According to r²SCAN, In₂Ga₂AsP₂Sb [P2] has a lattice constant a of 5.877 Å, a lattice constant b of 5.932 Å, a lattice constant c of 5.890 Å, a density of 5.077 g/cm³, a mean distance to the nearest neighbour of 2.492 Å and a β of the conventional cell of 90.25 °.
At the r²SCAN level, Zn₂CoNi [C2/m] shows a density of 8.668 g/cm³, a mean distance to the nearest neighbour of 2.498 Å, a lattice constant a of 8.252 Å, a lattice constant b of 2.539 Å, a lattice constant c of 4.590 Å and a β of the conventional cell of 98.37 °.
At the HSE06 level, Li2UO4 [I4/mmm] shows a volume of 14 Å³/atom. In experiments on Li2UO4 (Pnma), the volume is 11.73 Å³/atom (diffraction).
At the PBEsol level, CsK₂Cu₃As₂ [R3̄m] (under 2 GPa) (remark: doubtful) shows a static dielectric constant of 13.
At the r²SCAN level, titanium aluminide (TiAl) [Pmma] shows a bulk modulus of 122 GPa. As measured, TiAl (γ, P4/mmm) has a bulk modulus of 110 GPa (298 K).
According to MACE-MPA-0 (machine-learned potential), InGaY4Sb6 [Cm] has a shear modulus (Hill average) of 10.70 GPa, a Young's modulus (Hill average) of 29.47 GPa, a Poisson's ratio (Hill average) of 0.376, a longitudinal speed of sound in a polycrystal of 3.305 km/s, a transverse speed of sound in a polycrystal of 1.472 km/s and an elastic Debye temperature of 150.3 K.
At the PBEsol+DMFT level, TaRu₅ [P6̄2m] shows a largest lasting moment of a d shell in the paramagnet of 0.136 μB, a largest instantaneous moment of a d shell of 1.569 μB and a mass enhancement of the quasiparticles of 1.168.
According to PBEsol on HSE06 bands + SOC, rock-salt cadmium sulphide [Fm3̄m] (-0.5% [111] uniaxial strain) has an electron mobility at 300 K (mean over directions) of 198.9 cm²/(V s), an electron mobility at 300 K (along the stress) of 199.3 cm²/(V s) and an electron mobility at 300 K (across the stress, on average) of 198.7 cm²/(V s). In the lab, CdS (P63mc) shows an electron mobility of 300 cm²/(V s) (1.4e+17 carriers per cm³, 300 K, Hall mobility, d.c. Hall effect).
At the SevenNet-l3i5 (machine-learned potential) level, Sr₂PdPtGe₆ [Amm2] shows a shear modulus (Hill average) of 16.65 GPa, a Young's modulus (Hill average) of 46.23 GPa, a highest zone-centre vibration of the computed cell of 205.3 cm⁻¹, an energy of mixing from SrPdGe3 and SrPtGe3 in the I4mm structure of 0.203 meV/atom, a Poisson's ratio (Hill average) of 0.388 and a longitudinal speed of sound in a polycrystal of 3.580 km/s.
According to PET-OMat-S (machine-learned potential), MgZr₂Rh₃ [P4/mmm] has an elastic constant C11 of 155.7 GPa, an elastic constant C12 of 158.4 GPa, an elastic constant C13 of 96.14 GPa, an elastic constant C33 of 204.8 GPa and an elastic constant C44 of 49.39 GPa.
According to vdW-DF-cx, W₂IrPt [I4/mmm] has a volume of 15 Å³/atom.
According to DD-RSH-CAM, SrLa₂SnO₆ [R3̄] has a calculated band gap of 6.7 eV.
According to PET-OMAD-S (machine-learned potential), PdNiGe [P4/nmm] has a lowest optical phonon at the zone centre (negative if imaginary) of 89.17 cm⁻¹.
At the PBEsol level, Mg₃Zn₂Se₂Te₃ [R3m] (+2% equibiaxial strain in (101̄0)) (remark: doubtful) shows a static dielectric constant of 10.
At the r²SCAN level, BaP₃ [C2/m] shows a calculated band gap of 0.8 eV.
According to r²SCAN, Pb₂HfTiO₆ [Imm2] has a bulk modulus of 120 GPa.
At the r²SCAN level, BaIrGe [P4/nmm] (+3% biaxial strain in the (001) plane) (remark: doubtful: it relaxed to a cell whose proportions differ from the given one's by over 8%; without LO-TO splitting) shows a highest zone-center phonon frequency of 221 cm-1.
At the HSE06 level, TaVMoRu [P4mm] shows an elastic Debye temperature of 441.3 K.
According to r²SCAN, NaFeS2 [C2/m] (remark: not the ground state; doubtful) has a volume of 19 Å³/atom. When NaFeS2 (I222) is measured, the volume is 22.84 Å³/atom (diffraction).
At the HSE06 level, MoAl₂ [Pmmn] shows a density of states within about 0.2 eV of the Fermi level of 0.264 states/eV per atom.
According to HSE12s, WSi₃C₄ [Amm2] (-3% equibiaxial strain in (001)) has a density of states within about 0.2 eV of the Fermi level of 0.129 states/eV per atom, an energy relative to the unstrained cell of 25.83 meV/atom and a mean in-plane stress, positive in tension of -13.04 GPa.
At the HSE06 level, FeIrSi8 [Cmmm] shows a calculated band gap of 0.0 eV.
According to HSE06, La₂Cu₂GeSn [P6̄m2] has an elastic constant C44 of 48.38 GPa, a Poisson's ratio (Hill average) of 0.240, a longitudinal speed of sound in a polycrystal of 4.398 km/s, a transverse speed of sound in a polycrystal of 2.571 km/s and an elastic Debye temperature of 295.4 K.
According to PET-OMAD-S (machine-learned potential), Ga3AlP4 [P3m1] has a formation energy of -0.4 eV/atom.